Simulation summary

Calculations on β-indium monoselenide with HSE06 yield a calculated maximum bandgap in the neighbourhood of the Fermi energy of 1.251 eV and a calculated energy gap between occupied and unoccupied states of 1.251 eV. Experimentally, InSe (P63/mmc) has a band gap of 1.34 eV (as the energy of the lowest free exciton, at 17 K, by optical absorption, on a single crystal).
With r²SCAN, we obtain for tin replacing gallium (site 5 of 5) in monoclinic Ga<sub>5</sub>Al<sub>2</sub>Sb<sub>7</sub> [Cm, No. 8] (substituted fraction x = 1/15) a calculated maximum bandgap in the neighbourhood of the Fermi energy of 0.402 eV and a calculated energy gap between occupied and unoccupied states of 0.000 eV.
With DD-RSH-CAM, we obtain for arsenic replacing oxygen in antifluorite Li<sub>6</sub>CoO<sub>4</sub> (substituted fraction x = 1/16) (remark: doubtful) a calculated maximum bandgap in the neighbourhood of the Fermi energy of 2.437 eV.
Calculations on a neutral Li interstitial in HfTi2O6 [P1] (36-atom cell) with PBEsol0 yield a calculated maximum bandgap in the neighbourhood of the Fermi energy of 2.499 eV, a calculated energy gap between occupied and unoccupied states of 2.470 eV, a net μ<sub>spin</sub> per cell of 1 Bohr magnetons and a largest on-site spin moment of 0.700 Bohr magnetons.
With OFR2, we obtain for lead replacing tin (site 2 of 5) in orthorhombic Sn<sub>7</sub>ZnO<sub>8</sub> [Amm2, No. 38] (substituted fraction x = 1/14) a calculated maximum bandgap in the neighbourhood of the Fermi energy of 0.766 eV and a calculated energy gap between occupied and unoccupied states of 0.766 eV.
With DD-RSH-CAM, we obtain for cubic Sc<sub>4</sub>C<sub>3</sub> [I-43d, No. 220] a calculated maximum bandgap in the neighbourhood of the Fermi energy of 0.909 eV and a calculated energy gap between occupied and unoccupied states of 0.909 eV.
Calculations on silver replacing cadmium (site 3 of 6) in trigonal Cd<sub>6</sub>S<sub>2</sub>Se<sub>3</sub>Te [P3m1, No. 156] (substituted fraction x = 1/24) with r²SCAN yield a calculated maximum bandgap in the neighbourhood of the Fermi energy of 0.627 eV and a calculated energy gap between occupied and unoccupied states of 0.000 eV.
With r²SCAN, we obtain for cadmium replacing bismuth in β-bismuth tetratitanate (substituted fraction x = 1/6) a calculated maximum bandgap in the neighbourhood of the Fermi energy of 2.507 eV and a calculated energy gap between occupied and unoccupied states of 0.000 eV. Experimentally, undoped Bi2Ti4O11 (monoclinic, C2/c) has an optical gap of 3.24 eV (powder, UV-Vis diffuse reflectance).
Calculations on sulfur replacing phosphorus (site 5 of 5) in monoclinic Ga<sub>2</sub>AlB<sub>2</sub>P<sub>5</sub> [Cm, No. 8] (6.67% S-doped) with rSCAN yield a calculated maximum bandgap in the neighbourhood of the Fermi energy of 0.938 eV and a calculated energy gap between occupied and unoccupied states of 0.000 eV.
With HSE06, we obtain for Na substituting for Li in LiScIrSb [F-43m] (12.5% Na) a calculated maximum bandgap in the neighbourhood of the Fermi energy of 1.376 eV and a calculated energy gap between occupied and unoccupied states of 1.376 eV.
With r²SCAN0, we obtain for wurtzite magnesium selenide a calculated maximum bandgap in the neighbourhood of the Fermi energy of 4.781 eV and a calculated energy gap between occupied and unoccupied states of 4.781 eV. Measurements on MgSe (zinc blende, F-43m) find a band gap of 4.05 eV (300 K).
Calculations on titanium replacing indium in monoclinic InAlSe<sub>3</sub> [Cc, No. 9] (substituted fraction x = 1/6) with N12 yield a calculated maximum bandgap in the neighbourhood of the Fermi energy of 0.863 eV and a calculated energy gap between occupied and unoccupied states of 0.159 eV.
Calculations on CaV2O5 [Pmmn] with r²SCAN yield a calculated maximum bandgap in the neighbourhood of the Fermi energy of 2.021 eV and a calculated energy gap between occupied and unoccupied states of 1.160 eV.
Calculations on triclinic ordered GaTe<sub>0.375</sub>S<sub>0.625</sub> [P1, No. 1] with vdW-DF yield a calculated maximum bandgap in the neighbourhood of the Fermi energy of 0.489 eV and a calculated energy gap between occupied and unoccupied states of 0.489 eV.
With MGGAC, we obtain for orthorhombic inverse perovskite Sr<sub>3</sub>SiO a calculated maximum bandgap in the neighbourhood of the Fermi energy of 0.960 eV and a calculated energy gap between occupied and unoccupied states of 0.960 eV. In experiments on Sr3SiO (Pnma), the optical gap is 0.84 eV (from a Tauc plot for a direct gap, at room temperature, by diffuse reflectance, on a pressed powder).
Calculations on tetragonal ordered AlAs<sub>0.75</sub>Sb<sub>0.25</sub> [I-42m, No. 121] with HSE06 yield a calculated maximum bandgap in the neighbourhood of the Fermi energy of 1.781 eV and a calculated energy gap between occupied and unoccupied states of 1.781 eV.
Calculations on a neutral In interstitial in In3GaAl3N7 [R3m] (42-atom cell) with HSE06 (remark: doubtful: the moment doesn't fit the electron count, so bands are partly filled on this k-mesh) yield a calculated maximum bandgap in the neighbourhood of the Fermi energy of 0.332 eV and a calculated energy gap between occupied and unoccupied states of 0.000 eV.
Calculations on a neutral vacant zinc site (site 2 of 2) in monoclinic HZn<sub>2</sub>BO<sub>4</sub> [P2<sub>1</sub>, No. 4] (32-atom simulation cell) with SOGGA yield a calculated maximum bandgap in the neighbourhood of the Fermi energy of 3.068 eV and a calculated energy gap between occupied and unoccupied states of 0.000 eV. Measurements on undoped HZn2BO4 (P21) find a band gap of 5.33 eV (powder, 295 K, diffuse reflectance).
Calculations on rhombohedral MgHgZn<sub>2</sub>S<sub>4</sub> [R3m, No. 160] with DD-PBE0 yield a calculated maximum bandgap in the neighbourhood of the Fermi energy of 2.193 eV and a calculated energy gap between occupied and unoccupied states of 2.193 eV.
Calculations on aluminum replacing tin in trigonal HfSnS<sub>4</sub> [P-3m1, No. 164] (16.7% Al-doped) with r²SCAN+rVV10 yield a calculated maximum bandgap in the neighbourhood of the Fermi energy of 0.959 eV and a calculated energy gap between occupied and unoccupied states of 0.000 eV.
With HSE06, we obtain for titanium replacing silicon in wurtz-stannite copper zinc silicon sulfide (substituted fraction x = 1/4) a calculated maximum bandgap in the neighbourhood of the Fermi energy of 2.223 eV and a calculated energy gap between occupied and unoccupied states of 2.223 eV. In the lab, undoped Cu2ZnSiS4 (orthorhombic, wurtzite-derived, Pmn21) shows a band gap of 3.25 eV.
With HSE06, we obtain for a neutral interstitial hydrogen atom in trigonal NaSrLaF<sub>6</sub> [P3, No. 143] (27-atom simulation cell) a calculated maximum bandgap in the neighbourhood of the Fermi energy of 5.736 eV, a calculated energy gap between occupied and unoccupied states of 5.736 eV, a net μ<sub>spin</sub> per cell of 1 Bohr magnetons and a largest on-site spin moment of 0.776 Bohr magnetons.
Calculations on rhombohedral K<sub>2</sub>MgC<sub>2</sub>O<sub>6</sub> [R-3m, No. 166] with PBEsol0 yield a calculated maximum bandgap in the neighbourhood of the Fermi energy of 6.895 eV and a calculated energy gap between occupied and unoccupied states of 6.895 eV.
With HSE06, we obtain for tetragonal Al<sub>2</sub>BP<sub>2</sub>As [I-4m2, No. 119] a calculated maximum bandgap in the neighbourhood of the Fermi energy of 1.471 eV and a calculated energy gap between occupied and unoccupied states of 1.471 eV.